Simulation summary

DFT-HSE06 gives HfCo6Si6 (P6/mmm) a density of states within about 0.4 eV of the Fermi energy of 0.320 states/eV per atom.
DFT-HSE06 gives a Mg substitutional on Mo in MoO3-II (1 out of 8) a calculated largest eigenvalue gap in the neighborhood of the Fermi level of 3.455 eV, a calculated energy gap between occupied and unoccupied states of 3.455 eV, a net magnetic moment of the simulation cell (spin only) of 2 μB and a largest local magnetic moment (spin contribution) of 0.715 μB. Experimentally, undoped MoO3 (orthorhombic, Pnma) has a band gap of 3.03 eV (powder, UV-vis diffuse reflectance).
r2SCAN+SOC predicts that LaRhPdP2 (P4/nmm, tetragonal) has a density of states within about 0.2 eV of the Fermi energy of 0.368 states/eV per atom.
r2SCAN+D3(BJ) gives a sheet of WMo3ReS10 (Cm, monoclinic) (1-layer-thick film) a density of states within about 0.2 eV of the Fermi energy of 0.247 states/eV per atom.
r2SCAN+rVV10 gives neutral antisite vanadium on the Al sublattice in VMoMnFeAl (R3m, rhombohedral) (cell size N_atoms = 35) a density of states within about 0.4 eV of the Fermi energy of 0.603 states/eV per atom.
vdW-DF predicts that Pd10InHgSe2 (I4/mmm) (remark: doubtful: it includes the strain energy of another functional's geometry) has an enthalpy of formation of -0.18 eV per atom.
DFT-r2SCAN predicts that Ta4Co3IrGe4 (R3m, rhombohedral) has an excess enthalpy over a mechanical mixture of P-43m TaCoGe and P-43m TaIrGe of 14.63 meV atom⁻¹.
DFT-HSE06 gives Zr substituting for La (next to 4 Ag, 6 La and 4 Zn) in La4AgZn3 (P4/mmm) (1 in 16) an energy of substitution of 0.94 eV.
rVV10 gives the Ba5Ga (110) surface (P4/mmm, tetragonal) (film thickness 11.7 Å) a specific surface energy of 0.44 J/m2.
MACE-MPA-0+D3(BJ) (machine-learned potential) predicts that Ge substituting for Sn in Ag2HgSnSTe3 (Cm) (1 in 4) has an energy of substitution of 0.29 eV.
DFT-HSE06 predicts that the LiCdInSe3 (010) surface (Cm, monoclinic) (film thickness 4.2 Å) has an average distance from each atom to its closest neighbor of 2.513 Å, a z_max − z_min of the slab's atomic positions of 2.739 Å and a smallest interatomic separation of 2.489 Å.
optB88-vdW gives YAl6 (P4/nbm) a density of states within about 0.4 eV of the Fermi energy of 0.282 states/eV per atom.
optPBE-vdW gives La2CuZnSi2 (P-6m2, hexagonal) a calculated VBM–CBM gap of 0.00 eV.
mBEEF predicts that TiAl3 (I4/mmm, tetragonal) has a density of states within about 0.4 eV of the Fermi energy of 0.367 states/eV per atom.
HISS predicts that La4In2O (I4/mmm, tetragonal) has a calculated VBM–CBM gap of 0.00 eV.
DFT-PBEsol gives Sn substituting for P (next to 3 Ga and 1 In) in In4Ga4P3As5 (P3m1) (1 in 9) a calculated energy gap between occupied and unoccupied states of 0.000 eV.